First-principles data

crystal	space group	system	functional	volume [Å³ per atom]	observed
Mo4Si2CN	P-3m1	-	HISS	12.2	-
Mg2ZnO3 (magnesium zinc oxide)	P-3m1	-	GGA-PBEsol	9.5	-
ScS	P-6m2	-	MS-B86bl	18.5	ScS (Fm-3m): volume = 17.23 Å³/atom (diffraction)
Au2HPS4	P1	+1% isotropic strain within the (001) plane	r²SCAN	24.4	-
YFI2	P6_3/mmc	+1.5% isotropic strain within the (11-20) plane	vdW-DF	30.6	-
In2Al2PAs3	P3m1	+2.4% isotropic strain within the (10-10) plane	PET-MAD-S 1.6 (machine-learned potential)	25.7	-
AgBiSF2	Cmcm	-	HSE06	20.3	-
Ca4N2BrI	R-3m	-	LDA	20.2	-
delafossite AgInO2	R-3m	-	GGA-PBEsol	14.6	volume = 14.63 Å³/atom (diffraction)
Nb3SeS8	C2/m	-	HSE06+D3(BJ)	18.6	-
Ga3BP3Sb	Amm2	-	r²SCAN	19.7	-
Zr6ScGa2O3	C2/m	-	MACE-MPA-0 (machine-learned potential)	16.8	-
antiperovskite Mn3ZnN	-	-	PET-OMat-S (machine-learned potential)	11.0	volume = 11.88 Å³/atom (diffraction)
Ag2CaSnCl6 (silver calcium tin chloride)	R3	-	PBE0	27.2	-
zincblende gallium antimonide	-	+1% isotropic strain within the (001) plane	r2SCAN+D4	28.8	-
intermetallic AgSn2	I4/mcm	-	LDA	22.3	-
NbZr2C (niobium zirconium carbide)	Cmcm	-	r²SCAN	16.8	-
Ag2Al2STe3	C2	-	r²SCAN	28.1	-
Y3GaO6 (yttrium gallium oxide)	Cmc2_1	P = 12 GPa	SevenNet-l3i5 (machine-learned potential)	12.7	-
Cs2NaIrCl6 (cesium sodium iridium chloride)	Fm-3m	-	rev-vdW-DF2	27.3	-
In3Ga2N4As	R3m	uniaxially strained by +2.25% along [0001]	r²SCAN	16.2	-
Ca3Ag2Zn2P4	P-3m1	-	PET-OMat-S (machine-learned potential)	20.6	-
Ba2TlTaO6	Fm-3m	+1.6% uniaxial strain along [001]	HSE06	15.0	-
V6SnGe	Pm-3	-	HSE06	14.0	-